First-principles data

tetragonal LaCu₂GeSi (I4mm)
functional: r2SCAN+SOC
volume: 17.5 Å³/atom

orthorhombic ordered Hf₀.₅Ti₀.₅NiW (Imm2)
functional: MS1
volume: 15.1 Å³/atom

orthorhombic Cs₄AgI₃ (Cmmm)
functional: HISS+SOC
volume: 58.7 Å³/atom

NaSr2AsO (P4/mmm)
functional: WC
volume: 22.4 Å³/atom

tetragonal Nb₂MoPd (P4/mmm)
functional: r2SCAN meta-GGA
volume: 16.7 Å³/atom

CdHgZn4Se2Te4 (P2)
functional: HISS
volume: 25.6 Å³/atom

cubic MnRuNiAl (F-43m), [001] axis strained uniaxially by +2.25%
functional: HSE06 hybrid DFT
volume: 13.1 Å³/atom

tetragonal Zr₄AuIn₃ (P4/mmm)
functional: WC
volume: 20.8 Å³/atom

zinc-blende ZnS (F-43m), +2% uniaxial strain along [110]
functional: DFT-LDA
volume: 18.6 Å³/atom
measured: unstrained ZnS (F-43m): volume 19.84 Å³/atom (diffraction)

trigonal Al₂WO₆ (P-31m), under biaxial strain of -1.2% in the (0001) plane
functional: r2SCAN meta-GGA
volume: 9.2 Å³/atom

CdZn3Hg2S5Se (Cm)
functional: PET-MAD-S 1.6+D3(BJ) (machine-learned potential)
volume: 22.6 Å³/atom

triclinic ordered Zn₁.₅Cd₀.₅As₂O₇ (P1)
functional: HSE06 hybrid DFT
volume: 12.5 Å³/atom

tetragonal TiNbWAl (P4mm), under an applied pressure of 7.5 GPa
functional: HSE06 hybrid DFT
volume: 15.7 Å³/atom

orthorhombic Ti₃Mn₃Ir₂RhSn₃ (Imm2)
functional: HSE06 hybrid DFT
volume: 14.7 Å³/atom

InAl2NAs2 (Imm2), -2.25% biaxial strain in the (100) plane
functional: DFT-LDA
volume: 18.6 Å³/atom

trigonal RuMo₃C₂N₂ (P-3m1)
functional: DFT (PBEsol)
volume: 9.8 Å³/atom

trigonal ordered SnS₁.₅Te₀.₅ (P-3m1), under biaxial strain of +1% in the (0001) plane
functional: BEEF-vdW
volume: 28.5 Å³/atom

Cu2ZnSiS4 (Pc)
functional: PET-OMat-S (machine-learned potential)
volume: 18.4 Å³/atom
measured: Cu2ZnSiS4 (Pmn21): volume 18.26 Å³/atom (296 K, diffraction)

tetragonal K₂ScF₅ (P4/mmm)
functional: DFT-LDA
volume: 16.9 Å³/atom

rhombohedral La₂SbSe (R-3m)
functional: PET-OMAD-S (machine-learned potential)
volume: 30.6 Å³/atom

orthorhombic MgCdInBi (Pmmm), [001] axis strained uniaxially by -2.4%
functional: vdW-DF-C09
volume: 25.0 Å³/atom

orthorhombic CuCd (Pnma)
functional: SevenNet-0 (machine-learned potential)
volume: 16.5 Å³/atom

rhombohedral Ba₂CuZn (R3m)
functional: SevenNet-l3i5 (machine-learned potential)
volume: 39.3 Å³/atom

trigonal CGe₂Si₅ (P3m1)
functional: GFN1-xTB (tight binding)
volume: 20.2 Å³/atom

tetragonal SnGeSi₄ (I-4m2), under biaxial strain of -1.5% in the (001) plane
functional: PET-OMat-S (machine-learned potential)
volume: 22.8 Å³/atom

CaTi2Ir2 (I4/mmm)
functional: r2SCAN meta-GGA
volume: 19.4 Å³/atom

monoclinic YLuSi₂O₇ (C2)
functional: HSE06 hybrid DFT
volume: 12.8 Å³/atom

orthorhombic CaAuAs (Amm2)
functional: r2SCAN+SOC
volume: 22.6 Å³/atom

CsRbAuF6 (Cm), +3% biaxial strain in the (010) plane
functional: PET-MAD-S 1.6 (machine-learned potential)
volume: 18.4 Å³/atom

tetragonal ZrScRu₂Co₄C₂ (I4/mmm)
functional: DFT (PBEsol)
volume: 11.6 Å³/atom

orthorhombic Pb₃Sn₂S₅ (Immm)
functional: AM05
volume: 25.1 Å³/atom

tetragonal LuMo₂Si₂ (I4/mmm)
functional: r2SCAN meta-GGA
volume: 17.1 Å³/atom